InAl₄N₂P₃ [R3m, rhombohedral] by DFT-PBEsol -> ΔE_f -0.5 eV per atom
MoAg intermetallic [R3̄m, rhombohedral] by MACE-MPA-0 (machine-learned potential) -> ΔE_f 0.5 eV per atom
LiZrCu₄ intermetallic [F4̄3m, cubic] by PET-OMAD-S (machine-learned potential) -> ΔE_f -0.1 eV per atom
CsK₅P₂ (cesium potassium phosphide) [P3m1, trigonal] by r2SCAN-L -> ΔE_f -0.3 eV per atom
Cu₆BiSn intermetallic [P6̄m2, hexagonal] by DFT (LDA) (remark: doubtful: it includes the strain energy of another functional's geometry) -> ΔE_f 0.1 eV per atom
MgCd₃SeTe₃ [P3m1, trigonal] by PET-MAD-S 1.6 (machine-learned potential) -> ΔE_f -0.7 eV per atom
Ni2AgAl4 [R3m] by MACE-MPA-0 (machine-learned potential) -> ΔE_f -0.2 eV per atom
Nb₇Si (niobium silicide) [I4/mmm, tetragonal] by MACE-MPA-0 (machine-learned potential) -> ΔE_f -0.1 eV per atom
Cd₄SSe₂Te [R3m, rhombohedral] by DFT (LDA) -> ΔE_f -0.4 eV per atom
Hf₂VTe₆ (hafnium vanadium telluride) [C2/m, monoclinic] by r2SCAN+D3(BJ) -> ΔE_f -0.8 eV per atom
TaV2N3 [R32] by SCAN -> ΔE_f -1.3 eV per atom
2H-TaS₂ by rVV10 -> ΔE_f -1.1 eV per atom; vs expt.: formation enthalpy -354 kJ/mol (powder, Kubaschewski's thermochemical tables)
ZrPdAuPb intermetallic [F4̄3m, cubic] by DFT-HSE06 -> ΔE_f -0.5 eV per atom
MnFe2Al [F-43m] by SevenNet-0 (machine-learned potential) (remark: not the ground state) -> ΔE_f -0.2 eV per atom
Al₂TeSe [P3m1, trigonal] by MS-B86bl (remark: doubtful: it includes the strain energy of another functional's geometry) -> ΔE_f -0.5 eV per atom
BaLuLiTe₃ (barium lutetium lithium telluride) [P2₁/m, monoclinic] by DFT (LDA) (remark: doubtful: it includes the strain energy of another functional's geometry) -> ΔE_f -1.4 eV per atom
Zr₇Te (zirconium telluride) [Fm3̄m, cubic] by MS2 (remark: doubtful: it includes the strain energy of another functional's geometry) -> ΔE_f -0.2 eV per atom
HgSn2Se3 [I4/mmm] by DFT (LDA) -> ΔE_f -0.3 eV per atom
InGaCl6 [C2] by DFT (LDA) -> ΔE_f -1.3 eV per atom
La₂ScAlO₆ (lanthanum scandium aluminum oxide) [R3̄, rhombohedral] by vdW-DF-cx -> ΔE_f -3.8 eV per atom
PbCu₃S₂Se₂ [Fmm2, orthorhombic] by DFT (LDA) (remark: doubtful: it includes the strain energy of another functional's geometry) -> ΔE_f -0.3 eV per atom
Sr2ZrTiO6 [Fm-3m] by MACE-MPA-0 (machine-learned potential) -> ΔE_f -3.3 eV per atom
HfIn₂F₈ (hafnium indium fluoride) [C2/m, monoclinic] by DFT-HSE06 (remark: doubtful: it includes the strain energy of another functional's geometry) -> ΔE_f -3.1 eV per atom
PdPt₂CoGe₂ (palladium platinum cobalt germanide) [P6̄m2, hexagonal] by DFT-HSE06 (remark: doubtful: it includes the strain energy of another functional's geometry) -> ΔE_f -0.2 eV per atom
ErLa2O4Cl [P4/mmm] by DFT-r2SCAN (remark: not the ground state) -> ΔE_f -3.5 eV per atom
CsCdCl₂Br [P4/mmm, tetragonal] by PET-OMAD-S+D3(BJ) (machine-learned potential) -> ΔE_f -1.6 eV per atom
Hf₄NbWN₆ (hafnium niobium tungsten nitride) [Amm2, orthorhombic] by LAK (remark: doubtful: it includes the strain energy of another functional's geometry) -> ΔE_f -1.4 eV per atom
FeNb2TeS5 [Cm] by SevenNet-0 (machine-learned potential) (remark: doubtful: it includes the strain energy of another functional's geometry) -> ΔE_f -0.6 eV per atom
La₂HfScGa₄ intermetallic [P4/mmm, tetragonal] by DFT-r2SCAN -> ΔE_f -0.6 eV per atom
V₃Ir₃Ge₂Si [P6̄2m, hexagonal] by PET-OMat-S (machine-learned potential) -> ΔE_f -0.4 eV per atom
Nb₂PtPd₃ intermetallic [Pmm2, orthorhombic] by SCAN (remark: doubtful: it includes the strain energy of another functional's geometry) -> ΔE_f -0.6 eV per atom
Ru₄AgGa₅ intermetallic [P4/mmm, tetragonal] by DFT-HSE06 (remark: doubtful: it includes the strain energy of another functional's geometry) -> ΔE_f -0.4 eV per atom